First-principles data

formula & symmetry & system & method & remark & result & experimental value \\
\hline
tetragonal Zn4CsP2As & P4/mmm, #123 & - & DFT-HSE06 & - & theoretical lowest direct bandgap 1.019 eV & - \\
GeF4 & C2/c & +1% biaxial strain in the (010) plane & HSE06+D3 & - & theoretical lowest direct bandgap 8.355 eV; E$_{strained}$ − E$_{unstrained}$ -0.615 meV/atom; mean biaxial stress (tension positive) 0.159 GPa & - \\
Sr$_3$GeO$_5$ & P$\bar{4}$3m, cubic & - & DFT-HSE06 & - & theoretical lowest direct bandgap 3.857 eV & - \\
C$_{24}$H$_{20}$O$_4$ & P2$_1$/c, monoclinic & at 4 GPa & HISS & - & theoretical lowest direct bandgap 0.747 eV & - \\
SO$_2$ & Aea2, orthorhombic & +2% uniaxial strain along [010], other dimensions held & evGW0@r2SCAN & - & theoretical lowest direct bandgap 8.250 eV & - \\
cubic Hf$_3$N$_4$ & I$\bar{4}$3d, cubic & +3% biaxial strain in the (110) plane & QSGW & - & theoretical lowest direct bandgap 2.030 eV & unstrained Hf3N4 (cubic (c-Hf3N4), I-43d): band gap 1.8 eV \\
Ge$_3$SiC$_4$ & P$\bar{6}$m2, hexagonal & +1% uniaxial strain along [11-20] & evGW@r2SCAN & - & theoretical lowest direct bandgap 2.207 eV & - \\
Na$_3$TaF$_8$ & C2/c, monoclinic & - & evGW0@PBEsol & - & theoretical lowest direct bandgap 10.16 eV & - \\
Ga$_3$AlP$_2$As$_2$ & Fmm2, orthorhombic & - & DD-r2SCANH & - & theoretical lowest direct bandgap 2.147 eV & - \\
rhombohedral BaBiO3 & R-3 & +3.6% shear strain between [0001] and [11-20] & SG4 & doubtful: the cells may differ in a second way, such as a distortion that only some of them made, so their differences needn't come from the stated change & theoretical lowest direct bandgap 1.208 eV & - \\
Be3CdZn3S7 & R3m & - & DFT-HSE06 & - & theoretical lowest direct bandgap 2.979 eV & - \\
La2TaNbO8 & C2 & +1.6% biaxial strain in the (100) plane & DFT-HSE06 & - & theoretical lowest direct bandgap 5.666 eV & - \\
rhombohedral LaLiSe2 & R-3m, #166 & - & AM05 & - & theoretical lowest direct bandgap 2.380 eV & - \\
C4H20B4Cl2N2O6 & P-1 & at 3 GPa & HISS+SOC & - & theoretical lowest direct bandgap 6.067 eV & - \\
NaCd$_2$GaO$_4$ & I$\bar{4}$2m, tetragonal & - & HSE12 & - & theoretical lowest direct bandgap 2.948 eV & - \\
cyclohexasulfur (S) & - & -2.25% biaxial strain in the (11-20) plane, other dimensions held & DD-r2SCANH & - & theoretical lowest direct bandgap 4.000 eV; median of the energy distribution of optical transitions 7.916 eV & - \\
Li2HfF6 & P-31m & at 6 GPa & DFT-HSE06 & - & theoretical lowest direct bandgap 10.13 eV & - \\
Mg$_2$PbZnS$_4$ & P3m1, trigonal & - & DFT-HSE06 & - & theoretical lowest direct bandgap 2.341 eV; direction-averaged hole mass m$_h$ (harmonic mean) 1.650 m₀ & - \\
Se & C222$_1$, orthorhombic & - & evGW0@r2SCAN & - & theoretical lowest direct bandgap 2.216 eV & Se (P3221): smallest direct gap 1.95 eV (at an unstated temperature) \\
BeCd$_3$SeTe$_3$ & Cm, monoclinic & - & PBEsol+D3(BJ) & - & theoretical lowest direct bandgap 0.726 eV & - \\
Hf3S5Te & P3m1 & +3.6% biaxial strain in the (0001) plane, other dimensions held & r2SCAN+rVV10 & doubtful: the gap is so narrow that the bands may be crossed or inverted & theoretical lowest direct bandgap 0.456 eV & - \\
CaNb$_2$S$_6$ & C2/m, monoclinic & - & DFT-HSE06 & - & theoretical lowest direct bandgap 1.902 eV & - \\
SnPb$_2$TeO$_4$Br$_2$ & Amm2, orthorhombic & - & r2SCANh & - & theoretical lowest direct bandgap 2.533 eV & - \\
Cd$_4$Se$_3$Te & - & sheet & HSEsol & - & theoretical lowest direct bandgap 0.421 eV & - \\
HfZrSi4C6 & Cm & -1% biaxial strain in the (001) plane & TASK & - & theoretical lowest direct bandgap 0.934 eV & - \\
CdTlN$_3$O$_6$ & R3, rhombohedral & - & DFT-r2SCAN & - & theoretical lowest direct bandgap 2.455 eV & - \\
PbZn$_3$Se$_3$Te & Imm2, orthorhombic & on the lattice of CdZn3Se3Te & DFT-HSE06 & - & theoretical lowest direct bandgap 1.587 eV & - \\
C$_{10}$H$_6$Cl$_2$N$_2$S$_2$ & P$\bar{1}$, triclinic & at 3 GPa & MGGAC & - & theoretical lowest direct bandgap 2.856 eV & - \\
ZnGaSiN$_3$ & Cc, monoclinic & - & DFT-HSE06 & - & theoretical lowest direct bandgap 4.498 eV; median of the energy distribution of optical transitions 10.12 eV & - \\
Hg$_2$Cd$_4$S$_3$Se$_3$ & P3m1, trigonal & - & DFT-HSE06 & - & theoretical lowest direct bandgap 0.973 eV & - \\
CuReO4 & I41cd & - & DFT-HSE06 & - & theoretical lowest direct bandgap 2.995 eV; arithmetic mean of the Voigt and Reuss shear moduli 10.68 GPa; Hill-averaged Young's modulus 29.08 GPa; elastic modulus C$_{11}$ 49.28 GPa; elastic modulus C$_{12}$ 18.29 GPa; elastic modulus C$_{13}$ 32.99 GPa & - \\
Al$_2$Br$_3$I$_3$ & P$\bar{6}$, hexagonal & at 3 GPa & HSE06+D3(BJ) & - & theoretical lowest direct bandgap 3.334 eV & - \\